DFT results

r2SCAN run on Tl3MnFeS4 [P1] finished: calculated electronic band gap = 1.17 eV
r2SCAN+rVV10 run on LiCrVTe3 [P-31m] finished: net spin moment = 0.50 μ_B/atom
r2SCAN run on CaBe2N2 [Pnma] finished: B_0 = 81 GPa
r2SCAN run on Pr2Mg7Bi6 [P3m1] finished: crystallographic density D_x = 6.32 g/cm3, total DOS at the Fermi energy = 0.354 per eV per atom
HSE06 run on AgAuS [C2/m] finished: calculated electronic band gap = 1.82 eV
r2SCAN run on Ti5CuP3 [Amm2] finished: enthalpy of formation = -1.06 eV atom⁻¹
r2SCAN run on Cs3RbCd2O4 [P21] finished: net spin moment = 0.00 μ_B/atom
r2SCAN run on NaMn2O3 [Immm] finished: net spin moment = 0.00 μ_B/atom
r2SCAN run on CaBiO2Br [I4mm] finished: volume per atom = 19.8 Å3/atom
HSEsol run on Cs2AgCuCl6 [I4/mmm] finished: volume per atom = 26.8 Å3/atom
r2SCANh run on BeClF [P41] finished: net spin moment = 0.00 μ_B/atom
r2SCAN+rVV10 run on RhTeF [P63/mmc] finished: crystallographic density D_x = 6.62 g/cm3, E_hull (compound itself excluded from the hull) = 218 meV atom⁻¹, cohesive energy = 4.00 eV atom⁻¹
r2SCAN run on Ca2BC2N2(CN) [Imm2] finished: net spin moment = 0.00 μ_B/atom
r2SCAN+U fit to orders, Monte Carlo run on CsCoO2 [Cmce], transition: Néel finished: Néel temperature T_N from a fit to the energies of magnetic orderings = 296 K [measured: Néel temperature = 423.7 K (by muon-spin relaxation)]
PBE+U run on FeAlRh2O6 [P-6m2] finished: volume per atom = 10.7 Å3/atom
r2SCAN run on Ba2BC2N2(CN) [Cm] finished: volume per atom = 18.3 Å3/atom
r2SCAN run on CuPd2F6 [P21/c] finished: crystallographic density D_x = 5.52 g/cm3, E_hull (compound itself excluded from the hull) = 20 meV atom⁻¹, cohesive energy = 3.46 eV atom⁻¹
PBE+U run on Gd2Ge2WSiO12 [C2] finished: calculated electronic band gap = 2.89 eV
PBE run on LuGa(BO3)2 [R-3] finished: net spin moment = 0.00 μ_B/atom
r2SCAN run on GdBiNb2O8 [C2] (remark: the magnetic order is undecided) finished: net spin moment = 0.58 μ_B/atom
r2SCAN+rVV10 run on CsRbSc2Br6 [P-6m2] finished: volume per atom = 31.6 Å3/atom
r2SCAN run on Gd2YH4 [I4/mmm] finished: largest atom-resolved magnetic moment = 7.06 Bohr magnetons, saturation magnetisation μ_0M_s = 1.75 T, abs((N_↑ − N_↓)/(N_↑ + N_↓)) at E_F = 7 %, lowest energy among non-FM spin configurations, referenced to FM = 19 meV per magnetic atom
DD-r2SCANH with spin-orbit coupling run on Pb2LuTaO6 [Fm-3m] finished: calculated electronic band gap = 3.51 eV
PBE run on Hf2CS MAX phase [P63/mmc] finished: calculated electronic band gap = 0.00 eV